DFT results

Ba₃Nb₈O₁₃ (I4/mmm), compare: mixture | DFT-PBEsol | V_0 (PBEsol): 13.59 A^3/atom | PBEsol formation energy: -2.545 eV per atom
Na₃POS₃ (R3m), compare: structure | DFT-PBEsol | V_0 (PBEsol): 18.96 A^3/atom | PBEsol formation energy: -1.230 eV per atom [expt.: Na3POS3 (Cmc21): volume 20.36 Å³/atom (diffraction)]
Pt2In3 (P-3m1), compare: mixture | DFT-PBEsol | V_0 (PBEsol): 19.81 A^3/atom | PBEsol formation energy: -0.489 eV per atom
ZrTi₂Ga (Cmcm), compare: mixture | DFT-PBEsol | V_0 (PBEsol): 17.78 A^3/atom | PBEsol formation energy: -0.345 eV per atom | maximum local magnetic moment (PBEsol): 0.00 Bohr magnetons
β-PdBi₂, compare: structure | DFT-PBEsol | V_0 (PBEsol): 24.10 A^3/atom | PBEsol formation energy: -0.237 eV per atom [expt.: volume 24.46 Å³/atom (diffraction)]
BaLa₂MgO₅ (I4/mcm), compare: mixture | DFT-PBEsol | V_0 (PBEsol): 15.08 A^3/atom | PBEsol formation energy: -3.092 eV per atom
Ta4N5 (I4/m), compare: mixture | DFT-PBEsol | V_0 (PBEsol): 11.01 A^3/atom | PBEsol formation energy: -1.261 eV per atom
Er₃Pt₂ (P3̄m1), compare: mixture | DFT-PBEsol (remark: 4f levels left out) | V_0 (PBEsol): 23.06 A^3/atom | PBEsol formation energy: -1.057 eV per atom
ZrPtGe (Pnma), compare: structure | DFT-PBEsol | V_0 (PBEsol): 16.79 A^3/atom | PBEsol formation energy: -1.063 eV per atom [expt.: volume 16.91 Å³/atom (295 K, diffraction)]
Y3Cu4Si4 (Immm), compare: mixture | DFT-PBEsol | V_0 (PBEsol): 16.31 A^3/atom | PBEsol formation energy: -0.705 eV per atom
Ge₂SiO₆ (C2), compare: mixture | DFT-PBEsol | V_0 (PBEsol): 13.32 A^3/atom | PBEsol formation energy: -2.046 eV per atom
BaNiP (Pnma), compare: structure | DFT-PBEsol | V_0 (PBEsol): 21.99 A^3/atom | PBEsol formation energy: -0.887 eV per atom
cubic perovskite BaTiO₃, compare: structure | DFT-PBEsol | V_0 (PBEsol): 12.51 A^3/atom | PBEsol formation energy: -3.218 eV per atom [expt.: volume 13.61 Å³/atom (diffraction); BaTiO3 (P4mm): formation enthalpy -1659.8 kJ/mol, or -3.4405 eV/atom (298 K)]
LaRh₃B₂ (P6/mmm), compare: mixture | DFT-PBEsol | V_0 (PBEsol): 13.35 A^3/atom | PBEsol formation energy: -0.699 eV per atom [expt.: volume 13.63 Å³/atom (diffraction)]
ErOs₃B₂ (P6/mmm), compare: mixture | DFT-PBEsol (remark: 4f levels left out) | V_0 (PBEsol): 13.03 A^3/atom | PBEsol formation energy: -0.342 eV per atom
CrOBr (Pmmn), compare: mixture | DFT-PBEsol | V_0 (PBEsol): 17.55 A^3/atom | PBEsol formation energy: -1.380 eV per atom | maximum local magnetic moment (PBEsol): 2.38 Bohr magnetons [expt.: volume 17.40 Å³/atom (diffraction)]